Calculated properties

At the DFT-r2SCAN level, the (11-24) surface of Ni2Ga in P63/mmc (no spin) shows a workfunction of 4.67 eV. According to DFT-r2SCAN, the (131) surface of LaPdCd2 in Cmcm has a specific surface energy of 1.01 J/m2. According to r2SCAN+rVV10, SrGa2S4 in Cccm has a formation energy per atom of -1.37 eV per atom. According to r2SCANh, PbMg11Zn24O36 in Fmm2, no. 42 has a calculated electronic band gap of 2.11 eV. At the DFT-HSE06 level, cadmium cobaltite (CdCo2O4) in Fd-3m, no. 227 shows a calculated minimum direct band gap of 3.89 eV. At the DFT-HSE06 level, CuZn2AlS4 in I-42m, no. 121 shows a volume of 19.3 Å³ per atom. According to DFT-r2SCAN, the monoclinic gallium(III) sulfide (110) surface (remark: may be polar) has a specific surface energy of 0.52 J/m2. According to DFT-r2SCAN, Zn2Ge2AsP3 in C2, no. 5 has a formation energy per atom of -0.27 eV per atom. At the DFT-r2SCAN level, Mg56TiSi7N48 in F222 shows a magnetic moment per atom of 0.00 μB per atom. At the r2SCAN+U level, La3CuO6 in P2/m, no. 10 shows a magnetic moment per atom of 0.00 μB per atom. According to r2SCAN+rVV10, Ce4AsS3 in I4/mmm, no. 139 has a formation energy per atom of -2.20 eV per atom. According to r2SCAN+rVV10, Cd2Sn2Sb3As in C2, no. 5 has a volume of 32.7 Å³ per atom. According to G₀W₀@r2SCAN, with the vacuum from r2SCAN, the cubic pyrochlore yttrium pyrogermanate (211) surface (remark: a learned potential puts a cut that couldn't be used 0.36 J/m² lower) has a depth of the G0W0 conduction band minimum below the vacuum level at the most stable surface of 2.37 eV and an ionisation energy of the most stable surface (G₀W₀) of 8.20 eV. At the DFT-r2SCAN level, the Ba4Fe4O11 (101) surface in P1, no. 1 shows a specific surface energy of 0.90 J/m2. According to DFT-r2SCAN, the ZrNb5C4 (001) surface in C2/m, no. 12 has a workfunction of 3.24 eV. At the DFT-r2SCAN level, a neutral O vacancy in SrHfGeO5 in C2/c (O-rich) shows a formation energy of 4.32 eV. According to r2SCAN with the RPA's correction, hcp Hf in P63/mmc has a mean energy of a vacancy set including the random-phase approximation correction of 2.55 eV. At the r2SCAN+rVV10 level, Cd2SiS4 in I-4, no. 82 shows a volume of 22.6 Å³ per atom. According to DFT-r2SCAN, Ba3Ge5 in Cmcm, no. 63 has an average energy of a set of vacancies of 0.91 eV. At the r2SCAN+rVV10 level, CaSc2S4 in Pnma shows a shear modulus of 42 GPa and a modulus of elasticity of 107 GPa. According to RPA, on RPBE's structures, the YZr3N4 (100) surface in Pm-3m, no. 221 (sites: 1) has a H adsorption energy (RPA) of -0.50 eV. At the band alignment in G0W0 (on r2SCAN's bands) level, the (111) surface plane of hafnium oxysulfide (HfOS) in P2_13, no. 198 (remark: from the mean of two faces 0.7 eV apart) shows a G₀W₀ ionisation potential (IP) of 7.78 eV and a depth of the G0W0 conduction band minimum below the vacuum level at the most stable surface of 3.43 eV. According to DFT-r2SCAN, RuPt3 in P4/mmm, no. 123 has a formation energy per atom of -0.02 eV per atom. According to r2SCAN+rVV10, a Li interstitial in ordered ZnTe0.5Se0.5 in P-4m2, no. 115 has a relaxation volume of one Li interstitial of 13.7 Å³ and a total magnetic moment of the cell with one extra Li atom relative to the pristine cell of 0.00 μB. At the DFT-r2SCAN level, the rhombohedral barium cyanamide (11-20) surface shows an ionisation energy of 4.17 eV. At the DFT-HSE06 level, rock salt tin telluride in Fm-3m, no. 225 shows a calculated minimum direct band gap of 0.17 eV and a calculated band gap in the presence of spin-orbit coupling of 0.07 eV. In experiments on it, the band gap is 0.3 eV (0 K) and the band gap is 0.18 eV (rock salt). According to DFT-r2SCAN, low-temperature LaIr2Si2 has a shear modulus of 108 GPa and a modulus of elasticity of 264 GPa. At the DFT-r2SCAN level, the Ca3Pd4P4 (112) surface in Pmmm, no. 47 shows an adsorption energy of intact H2S (r²SCAN) of -0.66 eV. According to DFT-r2SCAN, BiInTe in P-3m1 has a volume of 38.1 Å³ per atom. At the DFT-r2SCAN level, Hf3C2O in C2/m, no. 12 shows a shear modulus of 161 GPa and a modulus of elasticity of 391 GPa. According to r2SCAN+rVV10, the (201) surface of LaPdSn in Pnma has a specific surface energy of 1.20 J/m2. According to r2SCANh, Ca16SnGe15O48 in P-1 has a magnetic moment per atom of 0.00 μB per atom.